formula & symmetry & system & theory & remark & result & observed \\
\hline
monoclinic HfTi₃O₈ & C2/m, No. 12 & biaxially strained by +4.5% in the (100) plane, cell otherwise fixed & GFN1-xTB (tight binding) & - & ΔE vs. the undeformed cell 36.65 meV atom⁻¹; average in-plane normal stress (+ tensile, − compressive) 12.12 GPa & - \\
rhombohedral AlBN₂ & R3m, No. 160 & (0001) biaxial strain, ε = +1% & TPSS & doubtful & direction-averaged hole mass mh (harmonic mean) 0.642 m_e & - \\
SnSiO4 & P2 & +1.6% biaxial strain in the (100) plane, other dimensions held & PBEsol & - & nearest-neighbor distance averaged over all atoms 1.726 angstrom; min. Si–1NN distance 1.637 angstrom; maximum distance from Si to its first-shell neighbors 1.662 angstrom & - \\
tetragonal Zn₂SSe & P4̄m2, No. 115 & - & PBE & without LO-TO splitting & highest optical phonon frequency at Γ 271 cm-1 & - \\
orthorhombic InAlPSb & Pmm2, No. 25 & - & MACE-MPA-0 (machine-learned potential) & - & G_Hill 25.93 GPa; VRH-averaged elastic modulus E 68.02 GPa; ν_VRH 0.311; empirical-model Hv 3.916 GPa; longitudinal wave speed cL in a polycrystal 4.626 km s⁻¹; transverse elastic wave velocity in the polycrystal 2.420 km s⁻¹ & - \\
Sn₃ZnO₄ & - & 2D form & PBEsol & - & cell length a 4.006 angstrom; b 7.245 angstrom; nearest-neighbor distance averaged over all atoms 2.080 angstrom; thickness excluding van der Waals radii 2.383 angstrom & - \\
rhombohedral Ta₅Nb₃C₈ & R3m, No. 160 & ε_[0001] = -0.75%, uniaxial & PET-OMAD-S (machine-learned potential) & - & average volume per atom 10.9 Å³/atom & - \\
MnCo7 & Pmm2 & - & LDA & doubtful: it includes the strain energy of another functional's geometry & formation energy from the elements 0.05 eV atom⁻¹ & - \\
trigonal GeSi₅C₅Sn & P3, No. 143 & - & PBE & - & average volume per atom 12.8 Å³/atom & - \\
monoclinic Cd₄SeSTe₂ & Pm, No. 6 & biaxially strained by +2.4% in the (001) plane, cell otherwise fixed & Stillinger-Weber (force field) & - & ΔE vs. the undeformed cell 11.96 meV atom⁻¹; average in-plane normal stress (+ tensile, − compressive) 2.572 GPa & - \\
tetragonal ScAsGa₄Al₂N₈ & I4̄m2, No. 119 & cell parameters taken from ScInGa₄Al₂N₈ & PBEsol & - & density of states within about 0.4 eV of the Fermi energy 0.084 states/eV per atom & - \\
trigonal GaAl₅P₃As₃ & P3m1, No. 156 & biaxially strained by +2% in the (0001) plane, cell otherwise fixed & LDA & - & calculated energy band gap 1.26 eV & - \\
Ru4CoNiAl6 & Cmmm & +2% biaxial strain in the (001) plane & PBEsol & - & net magnetic moment μ 0.02 μB/atom & - \\
rhombohedral HfTa₂WC₄ & R3m, No. 160 & biaxially strained by -3% in the (0001) plane, cell otherwise fixed & MACE-MPA-0 (machine-learned potential) & - & ΔE vs. the undeformed cell 57.36 meV atom⁻¹; average in-plane normal stress (+ tensile, − compressive) -29.41 GPa & - \\
trigonal LuInGa₂O₆ & P3̄m1, No. 164 & biaxially strained by -3% in the (0001) plane, cell otherwise fixed & PET-OMat-S (machine-learned potential) & - & minimum optical phonon frequency ω_min at the Γ point (imaginary modes negative) 77.05 cm-1 & - \\
orthorhombic Sn₂HfTiO₆ & Amm2, No. 38 & cell parameters taken from Pb₂HfTiO₆ & PBEsol & - & electron effective mass 0.97 m_e & - \\
cubic LiPtAl₂ & Fm3̄m, No. 225 & - & r2SCAN & - & minimum optical phonon frequency ω_min at the Γ point (imaginary modes negative) 194.9 cm-1 & - \\
monoclinic CoPdSi₂ & P2₁, No. 4 & - & PET-OMat-S (machine-learned potential) & - & minimum optical phonon frequency ω_min at the Γ point (imaginary modes negative) 97.08 cm-1 & - \\
alpha-MoSi₂ & I4/mmm, No. 139 & - & PBEsol & doubtful: it includes the strain energy of another functional's geometry & E − E(P6222) -27.76 meV atom⁻¹ & - \\
Ag2PdH4 & I4/mmm & - & r2SCAN & - & ρ 7.252 g/cc; nearest-neighbor distance averaged over all atoms 1.850 angstrom; cell length a 5.140 angstrom; lattice parameter c 5.655 angstrom; ⟨d⟩ from the Ag site to its 8 NNs 2.307 angstrom & - \\
tetragonal Rb₃Na₂Br₅ & I4/mmm, No. 139 & biaxially strained by +4.5% in the (001) plane, cell otherwise fixed & r²SCAN+D3(BJ) & - & direction-averaged hole mass mh (harmonic mean) 1.906 m_e; ΔE vs. the undeformed cell 16.60 meV atom⁻¹; average in-plane normal stress (+ tensile, − compressive) 1.456 GPa & - \\
tetragonal Sr₂AgInO₄ & P4/mmm, No. 123 & - & PBE & - & cell length a 4.098 angstrom; lattice parameter c 8.620 angstrom; ρ 5.298 g/cc; nearest-neighbor distance averaged over all atoms 2.212 angstrom & - \\
Li2SrSnS4 & I-42m & at 1 GPa & optB88-vdW & - & average volume per atom 22.0 Å³/atom & Li2SrSnS4 (I-42m) at ambient pressure: volume = 21.94 Å³/atom (296 K, diffraction) \\
FeCoB2 & Pmn21 & - & PET-OMat-S (machine-learned potential) & - & formation energy from the elements -0.36 eV atom⁻¹ & - \\